Calculated properties

PBE+U run on Eu3Pd8CuAs6 (space group C2/m) finished: largest on-site spin moment = 6.710 μB
r2SCAN+rVV10 run on CuAgCr2Ti2S8 (space group Imm2) finished: largest on-site spin moment = 2.997 μB
r2SCAN run on Cd1 F7 Fe1 Na2 (space group Imma, orthorhombic) finished: largest on-site spin moment = 4.290 μB
PBE+U run on Cl4 Gd2 S1 (space group C2/c, monoclinic) finished: largest on-site spin moment = 6.860 μB
LDA run on NaCrSe2 (space group R-3m) finished: largest on-site spin moment = 3.137 μB [experiment: ordered moment 2.36 μB (for Cr, powder neutron diffraction)]
PBE run on chromium niobate (space group Cmcm, orthorhombic), fixed CrVO₄ cell finished: largest on-site spin moment = 2.928 μB
WC+U run on sodium ferrite (space group C2/m, monoclinic), -1% biaxial strain parallel to (100) finished: largest on-site spin moment = 4.160 μB [experiment: unstrained NaFeO2 (β, Pna21): ordered moment 4.2 μB (for Fe, 290 K)]
AM05+U run on nickel(II) oxide (space group R3̄m, rhombohedral), -1.5% biaxial strain parallel to (0001) finished: largest on-site spin moment = 1.665 μB [experiment: unstrained NiO (NaCl type, rhombohedrally distorted, R-3m): ordered moment 1.8 μB (for Ni)]
PBEsol run on cubic tricobalt tetroxide, +2.4% biaxial strain parallel to (111) finished: largest on-site spin moment = 2.206 μB, mean biaxial stress (tension positive) = 8.201 GPa [experiment: unstrained Co3O4 (normal spinel, Fd-3m): ordered moment 3.02 μB (for Co)]
optB88-vdW run on BaMnF4 (space group Cmc21), on the lattice of BaCuF4 finished: largest on-site spin moment = 4.569 μB [experiment: unstrained BaMnF4 (Cmc21): ordered moment 4.8 μB (for Mn, neutron diffraction)]
PBE+U run on Co3 F12 Rb2 Sn1 (space group R3̄m, rhombohedral) finished: largest on-site spin moment = 2.800 μB
r2SCAN run on F7 Fe2 Li3 (space group C2/c, monoclinic) finished: largest on-site spin moment = 3.690 μB
r2SCAN run on Cs2V2OF10 (space group P2/c) finished: largest on-site spin moment = 0.000 μB
r2SCAN run on Cr3 Li4 Ni3 O12 (space group F222, orthorhombic) finished: largest on-site spin moment = 2.580 μB
PBE+U run on Eu5 O15 Ta4 (space group P3̄m1, trigonal) finished: largest on-site spin moment = 6.730 μB
PBE+U run on Ca1 Co1 O7 P2 (space group P1̄, triclinic) finished: largest on-site spin moment = 2.760 μB
PBEsol run on CdMnTe2 (space group Cm), +0.75% uniaxial strain along [010] finished: largest on-site spin moment = 4.009 μB, strain energy per atom = 0.191 meV/atom, applied uniaxial stress (σ > 0 for tension) = 0.283 GPa
r2SCAN run on Rb2KVF7 (space group P4/mbm) finished: largest on-site spin moment = 0.960 μB
PBE+U run on La1 Mn1 Na1 O4 (space group P4/nmm, tetragonal) finished: largest on-site spin moment = 2.970 μB
mBJ run on Hf1 Ni2 O6 Ti1 (space group R3, rhombohedral) finished: largest on-site spin moment = 1.796 μB
LDA run on Ba1 Bi2 Mn2 (space group I4/mmm, tetragonal), +3.6% biaxial strain parallel to (100) finished: largest on-site spin moment = 3.754 μB [experiment: unstrained Ba1 Bi2 Mn2 (ThCr2Si2-type, I4/mmm): ordered moment 3.83 μB (single crystal, for Mn, 4 K, single-crystal neutron diffraction)]
HSE06 run on barium iron niobate (space group P4/mmm, tetragonal), initial space group Amm2 finished: largest on-site spin moment = 4.236 μB
r2SCAN run on Cu2 F7 K1 Mn1 (space group C2/m, monoclinic) finished: largest on-site spin moment = 4.320 μB
PBEsol run on CaMn2Sb2 (space group P-3m1) finished: largest on-site spin moment = 3.608 μB [experiment: ordered moment 2.8 μB (trigonal CaAl2Si2-type, for Mn, neutron diffraction)]